DFT results

Ag₂TiCl₆ in R3̄, no. 148 | DSH | calculated smallest direct gap 4.095 eV
In2GaAlSb4 in R3m | B1WC | calculated smallest direct gap 0.506 eV
BiTlSe3 in R3m | r2SCANh | calculated smallest direct gap 1.254 eV
GaAl3N4 in P-4m2 | sX-LDA | calculated smallest direct gap 4.310 eV; vs experiment: GaAl3N4 (alloy, P63mc): band gap 5.2 eV (film, doped, 295 K, photoluminescence)
ordered Zr₀.₅Ti₀.₅O₂Br₂ in C2, no. 5 | r2SCANh | calculated smallest direct gap 3.130 eV
K2SiH6 in P-3m1 | LDA | calculated smallest direct gap 1.737 eV
Zr₂SnS₃Se₃ in P3m1, no. 156 | HSE06+D3(BJ) | calculated smallest direct gap 1.728 eV
PbCdSn₂Se₄ in C2/m, no. 12 | DD-RSH-CAM | calculated smallest direct gap 0.809 eV
stannite Cu₂HgGeS₄ in I4̄2m, no. 121 | HSE06 | calculated smallest direct gap 1.124 eV; vs experiment: Cu2HgGeS4 (high-temperature orthorhombic, Pmn21): band gap 1.6 eV
Na₂LaBiS₄ in P2/m, no. 10, +1% uniaxial strain along [100] | HSE06 | calculated smallest direct gap 2.865 eV
Pt4ZrS5Se5 in P3m1 | HSE06+D3(BJ) | calculated smallest direct gap 1.209 eV
CuCdGaS₃ in Cm, no. 8, -1.5% biaxial strain in the (001) plane | PBE0 | calculated smallest direct gap 2.147 eV
KGaSi in P6₃/mmc, no. 194 | HSE06 | calculated smallest direct gap 1.042 eV
Mg4ZnS5 in R3m | HSE06 | calculated smallest direct gap 3.886 eV
Sn₅Si₇ in P3m1, no. 156 | HSE06 (remark: doubtful: the k-points may have missed a band edge, or a crossing of bands) | calculated smallest direct gap 0.233 eV
Be2SSe in I-42d | DD-r2SCANH | calculated smallest direct gap 4.237 eV
TlSbCl₆ in C2/m, no. 12 | LDA | calculated smallest direct gap 1.813 eV
KBrCl₂ in R3̄m, no. 166, on the lattice of RbBrCl2 | HISS | calculated smallest direct gap 4.699 eV
Zr₂Pt₂GaSb in I4̄2d, no. 122, at 1 GPa | SCAN0 | calculated smallest direct gap 2.265 eV
ordered In₀.₆Al₀.₄As in I4̄m2, no. 119 | HSE06 | calculated smallest direct gap 1.153 eV
Bi₃GaSe₆ in R3m, no. 160, on the lattice of Bi3InSe6 | r2SCAN+D3(BJ) | calculated smallest direct gap 0.632 eV
ordered Cd₀.₅Zn₀.₅SnSb₂ in I4̄, no. 82, at 4.5 GPa | r²SCAN | calculated smallest direct gap 0.365 eV
ordered Sr₀.₇₅Ca₀.₂₅Br₂ in I4/mmm, no. 139 | EV93 | calculated smallest direct gap 4.773 eV
Sr₃PbS₄ in Pmmm, no. 47 | QSGW | calculated smallest direct gap 3.798 eV
LaHBr2 in P63/mmc | LDA (VWN) | calculated smallest direct gap 3.374 eV
LiAgIn₂Se₃Te in P1, no. 1 | LDA | calculated smallest direct gap 0.619 eV
orthorhombic MgSiN2 in Pna21, +1.2% uniaxial strain along [100] | HSE06 | calculated smallest direct gap 5.921 eV; vs experiment: MgSiN2 (Pna21): smallest direct gap 6.35 eV (film, optical transmittance)
PbCdSTe in R3m, no. 160 | PBEsol | calculated smallest direct gap 1.024 eV
FrLuS₂ in P6₃/mmc, no. 194 | r²SCAN | calculated smallest direct gap 2.839 eV
Pb₃CdSe₃Te in R3m, no. 160 | HSE06 | calculated smallest direct gap 1.070 eV
delafossite copper(I) aluminate in R3̄m, no. 166 | HSE06 | calculated smallest direct gap 4.007 eV
Sb₂Se₂Te in R3̄m, no. 166 | HSE06+D3(BJ) | calculated smallest direct gap 0.544 eV